formula  symmetry  system  functional  remark  highest Γ-point phonon frequency [cm⁻¹]  experimental value
Hf2MnAu  P4/mmm  -  r2SCAN meta-GGA  doubtful; without LO-TO splitting  229  -
SnGe4  Imma  -  r2SCAN meta-GGA  without LO-TO splitting  276  -
ordered Mg0.2Hg0.8Se0.6Te0.4  R3m  -  DFT (PBEsol)  without LO-TO splitting  246  -
RbRhTe2  P-3m1  -  DFT (PBEsol)  without LO-TO splitting  203  -
PNO  P3_2  -  r2SCAN meta-GGA  without LO-TO splitting  1340  -
Rh2Ni3  Immm  -1% biaxial strain in the (100) plane  SevenNet-l3i5 (machine-learned potential)  without LO-TO splitting  246  -
SnGeTiO6  P312  -  r2SCAN meta-GGA  without LO-TO splitting  739  -
rhombohedral BaTiO3  R3m  at 15 GPa  PET-OMAD-S (machine-learned potential)  without LO-TO splitting  513  BaTiO3 (R3m) at ambient pressure: highest zone-centre phonon = 522 cm⁻¹ (single crystal, Raman scattering)
W2Ni  Cmmm  in the W2Mo lattice  HSE06 hybrid DFT  without LO-TO splitting  169  -
TiRh4Zn2Al  P4/mmm  -  PET-OMat-S (machine-learned potential)  without LO-TO splitting  304  -
Gd3ScS  Pm-3m  -  r2SCAN meta-GGA  without LO-TO splitting  324  -
CsLiSnF6  P312  in the CsLiTiF6 lattice  r2SCAN meta-GGA  without LO-TO splitting  576  -
ordered Ba0.5Sr0.5HfO3  R3  shear strain of +0.75% between the [0001] and [11-20] directions  DFT (PBEsol)  without LO-TO splitting  663  -
La2Co3Ge  R-3m  -  HSE06 hybrid DFT  without LO-TO splitting  257  -
Pb2Zn2BiSbF2  P4mm  -  PET-MAD-S 1.6 (machine-learned potential)  without LO-TO splitting  214  -
GaAl5SbAs5  P3m1  -  r2SCAN meta-GGA  without LO-TO splitting  388  -